1. Pb2AsI (No. 38), at 2 GPa: rev-vdW-DF2 unit cell dimension a 4.515 Å, unit-cell parameter b 4.436 Å, c-axis lattice parameter 12.34 Å, density ρ 8.284 g/cm³, avg. NN distance rNN 2.934 Å, shortest Pb–neighbor distance in the first coordination shell 2.687 Å
2. Mg3Zn2O5 (No. 12), -3% uniaxial strain along [001]: DFT (PBEsol) unit cell dimension a 9.925 Å, unit-cell parameter b 3.019 Å, c-axis lattice parameter 7.109 Å, density ρ 5.037 g/cm³, avg. NN distance rNN 2.096 Å, shortest O–neighbor distance in the first coordination shell 2.081 Å
3. La3Ni3Si7 (No. 38): DFT (PBE) unit cell dimension a 4.225 Å, unit-cell parameter b 4.134 Å, c-axis lattice parameter 26.21 Å
4. Ag2Cu3NiSn2 (Pm), -3.6% biaxial strain in the (001) plane: DFT (PBE) unit cell dimension a 4.844 Å, unit-cell parameter b 4.299 Å, c-axis lattice parameter 6.090 Å, density ρ 9.205 g/cm³, avg. NN distance rNN 2.647 Å, shortest Cu–neighbor distance in the first coordination shell 2.559 Å
5. CdZnSe2 (P-4m2): DFT-LDA unit cell dimension a 4.066 Å, c-axis lattice parameter 5.832 Å, density ρ 5.783 g/cm³, avg. NN distance rNN 2.464 Å
6. AuAgTl6 (No. 166): DFT (PBE) unit cell dimension a 5.482 Å, c-axis lattice parameter 25.93 Å, density ρ 11.30 g/cm³, avg. NN distance rNN 3.156 Å
7. palmierite-type Ba3Nb2O8, +3% uniaxial strain along [1-100]: r2SCAN meta-GGA unit cell dimension a 6.184 Å, c-axis lattice parameter 21.21 Å, density ρ 5.251 g/cm³, avg. NN distance rNN 2.029 Å, shortest Ba–neighbor distance in the first coordination shell 2.559 Å, maximum first-shell bond length around barium 2.798 Å; vs observed: unstrained Ba3Nb2O8 (R-3m): a = 6.048, c = 21.289 Å (diffraction)
8. MoGeSi (No. 107), +2.4% biaxial strain in the (001) plane: DFT (PBEsol) unit cell dimension a 3.324 Å, c-axis lattice parameter 7.936 Å, density ρ 7.450 g/cm³, avg. NN distance rNN 2.607 Å, shortest Ge–neighbor distance in the first coordination shell 2.589 Å, maximum first-shell bond length around germanium 2.725 Å
9. Ge3Si3N8 (Pm), +2% biaxial strain in the (100) plane: DFT (PBE) unit cell dimension a 7.841 Å, unit-cell parameter b 3.085 Å, c-axis lattice parameter 8.081 Å, density ρ 4.087 g/cm³, avg. NN distance rNN 1.790 Å, shortest Ge–neighbor distance in the first coordination shell 1.846 Å
10. Zn4S3Se (P3m1), +1% biaxial strain in the (11-20) plane: DFT (PBEsol) unit cell dimension a 3.857 Å, c-axis lattice parameter 12.70 Å, density ρ 4.475 g/cm³, avg. NN distance rNN 2.346 Å, shortest S–neighbor distance in the first coordination shell 2.330 Å, maximum first-shell bond length around sulfur 2.351 Å
11. NbMoN2 (No. 187), at 7.5 GPa: r2SCAN meta-GGA unit cell dimension a 2.892 Å, c-axis lattice parameter 11.25 Å, density ρ 8.838 g/cm³, avg. NN distance rNN 2.177 Å, shortest Mo–neighbor distance in the first coordination shell 2.159 Å, maximum first-shell bond length around molybdenum 2.164 Å
12. Gd10CoSn3 (No. 194): PBE+U unit cell dimension a 10.09 Å, c-axis lattice parameter 9.386 Å